With PET-OMat-S (machine-learned potential), we obtain for tetragonal Mo3Ta5 in P4/mmm, tetragonal a c44 of 41.05 GPa, a frequency of the highest optical mode at Γ in the computed cell of 221.2 cm⁻¹, an isotropic Poisson ratio (VRH) of 0.379, a polycrystalline P-wave velocity of 4.461 km s⁻¹, a transverse elastic wave velocity in the polycrystal of 1.968 km s⁻¹ and a Debye temperature from elastic constants of 256.4 K.
Calculations on TiMnCo2 in P4/mmm with PBEsol yield a unit cell dimension a of 3.972 Å, a cell length c of 3.008 Å, a density of 7.722 g/cm3 and a mean NN distance of 2.491 Å.
Calculations on orthorhombic CdMgS2 in Amm2, orthorhombic with DSH yield a calculated E_gap of 3.6 eV.
Calculations on rhombohedral AgK2Cs3Sb2 in R-3m, rhombohedral (-3.6% biaxial strain in the (10-10) plane) with PBEsol yield a calculated minimum direct band gap of 1.298 eV.
Calculations on hexagonal SrBa2I6 in P-62m, hexagonal (+1.6% uniaxial strain along [11-20]) with HSE06 yield an atomic volume of 41 Å³/atom.
Calculations on C14 Os2Y in P63/mmc, hexagonal (+3.6% biaxial strain in the (0001) plane, other dimensions held) with r²SCAN+rVV10 yield a density of states within about 0.4 eV of the Fermi energy of 0.991 states/eV per atom.
Calculations on Cr2Ru in P-3m1 with MACE-MPA-0 (machine-learned potential) yield a G_VRH of 85.49 GPa, an isotropic Young's modulus in the Voigt–Reuss–Hill (VRH) scheme of 224.6 GPa, a c11 of 324.4 GPa, a c12 of 147.6 GPa, a c13 of 122.6 GPa and a c33 of 372.0 GPa.
Calculations on cubic Mn4WZr in F-43m, cubic with SevenNet-l3i5 (machine-learned potential) yield a lowest Γ-point phonon frequency excluding acoustic modes (imaginary reported as negative) of 109.3 cm⁻¹.
With LDA, we obtain for hexagonal NbNaS2 in P-6m2, hexagonal (-3% biaxial strain in the (0001) plane) an electron effective mass of 0.45 mₑ.
Calculations on BiAgCs2Cl6 double perovskite in Fm-3m, cubic (-2.25% biaxial strain in the (001) plane) with HSE06 yield a calculated minimum direct band gap of 3.831 eV, a direction-averaged hole mass mh (harmonic mean) of 0.404 mₑ, a ΔE vs. the undeformed cell of 4.589 meV per atom and a mean biaxial stress (tension positive) of -1.063 GPa.
With r²SCAN, we obtain for tetragonal Sn4CoFe in I422, tetragonal (remark: doubtful) an atomic volume of 19 Å³/atom.
With SevenNet-0 (machine-learned potential), we obtain for rhombohedral NaNCO in R3m, rhombohedral (+1.2% biaxial strain in the (0001) plane) an atomic volume of 15 Å³/atom. Experimentally, unstrained NaNCO (R3m) has a volume of 13.93 Å³/atom (diffraction).
With PBEsol, we obtain for tetragonal GaInAg2Te4 in I-42m, tetragonal a G_VRH of 15.30 GPa, an isotropic Young's modulus in the Voigt–Reuss–Hill (VRH) scheme of 41.40 GPa, a c11 of 59.05 GPa, a c12 of 40.32 GPa, a c13 of 40.75 GPa and a c33 of 60.49 GPa.
With SevenNet-l3i5 (machine-learned potential), we obtain for tetragonal Al2Ir2Fe2CrTi in P-4m2, tetragonal (remark: not the ground state) an atomic volume of 13 Å³/atom.
With HSE06, we obtain for trigonal Pt4S6SeTe in P3m1, trigonal (remark: doubtful) a calculated E_gap of 0.3 eV.
With PBEsol, we obtain for cubic Ag3AsO4 in P-43n, cubic (-3% biaxial strain in the (001) plane, other dimensions held) a density of states within about 0.4 eV of the Fermi energy of 0.305 states/eV per atom, a ΔE vs. the undeformed cell of 18.07 meV per atom and a mean biaxial stress (tension positive) of -6.967 GPa.
With DD-r²SCANH, we obtain for orthorhombic CsPo in Pbam, orthorhombic (+3% biaxial strain in the (001) plane) a calculated E_gap of 1.6 eV.
With PBEsol, we obtain for cubic InScBr6 in Fm-3m, cubic a G_VRH of 17.86 GPa, an isotropic Young's modulus in the Voigt–Reuss–Hill (VRH) scheme of 45.77 GPa, a c11 of 83.07 GPa, a c12 of 10.85 GPa and a c44 of 10.68 GPa.
Calculations on orthorhombic Fe4Se5 in Cmcm, orthorhombic with HSE06 (remark: not the ground state; doubtful: it includes the strain energy of another functional's geometry) yield a ΔEf of 0.0 eV/atom.
Calculations on rhombohedral Mn2Cl2BrI in R3m, rhombohedral with r²SCAN+rVV10 yield a ΔEf of -1.4 eV/atom.
Calculations on trigonal ZrP2O6F2 in P-3m1, trigonal with DSH yield a calculated minimum direct band gap of 8.378 eV.
Calculations on tetragonal Al8W in I4/mmm, tetragonal (+2% biaxial strain in the (001) plane, other dimensions held) with r²SCAN yield a mean NN distance of 2.748 Å, a shortest W–neighbor distance in the first coordination shell of 2.740 Å and a d_max from W to its first coordination shell of 2.879 Å.
Calculations on rhombohedral Ni3PtFe2 in R-3m, rhombohedral with EAM (force field) yield a G_VRH of 54.00 GPa, an isotropic Young's modulus in the Voigt–Reuss–Hill (VRH) scheme of 147.2 GPa, a c11 of 271.8 GPa, a c12 of 165.9 GPa, a c13 of 105.6 GPa and a c33 of 310.5 GPa.
With LDA, we obtain for Ir3Ge7-type Mo3Sb7 (+2% uniaxial strain along [001]) a density of states within about 0.4 eV of the Fermi energy of 0.816 states/eV per atom.